First-principles data

| Compound | Symmetry | System | Method | Remark | Result | experiment |
|---|---|---|---|---|---|---|
| Cu2S | Pn-3m | - | PBE+U | doubtful | hole conductivity effective mass (directional harmonic mean) 0.841 m_e | Cu2S (phase not stated): hole mass 0.7 m_e (300 K) |
| Sc2BiAlO6 | P-6m2, no. 187 | - | PBE | - | computed direct band gap 2.083 eV | - |
| InH2F | P4/mmm, no. 123 | -1.5% [001] uniaxial strain | PBEsol | - | average volume per atom 15 Å³/atom | - |
| LiCuAg6O4 | C2, no. 5 | under biaxial strain of +2% in the (010) plane | PBE | - | lattice constant a 8.717 Å; b lattice parameter 9.480 Å; c-axis length 5.962 Å; density 7.223 g/cm^3; average nearest-neighbor distance ⟨d_NN⟩ 2.114 Å; shortest center-to-vertex distance in the O coordination polyhedron 2.054 Å | - |
| RuCoPdSi6 | Imm2, no. 44 | - | PET-OMat-S (machine-learned potential) | without LO-TO splitting | highest Γ-point phonon frequency 419 1/cm | - |
| LiTiO2 | P4/mmm | - | CHGNet 0.3.0 (machine-learned potential) | - | shear modulus (VRH average) 54.33 GPa; isotropic Young's modulus in the Voigt–Reuss–Hill (VRH) scheme 145.4 GPa; C11 165.0 GPa; C12 119.3 GPa; C13 112.9 GPa; C33 421.2 GPa | - |
| 19H-silicon carbide | - | under biaxial strain of +2.25% in the (11-20) plane | Tersoff (force field) | doubtful: the cell isn't fully relaxed | average volume per atom 10 Å³/atom | unstrained SiC (P3m1): volume 10.34 Å³/atom (diffraction) |
| K2AgGaCl6 | Fm-3m, no. 225 | - | PBEsol | - | average volume per atom 25 Å³/atom | - |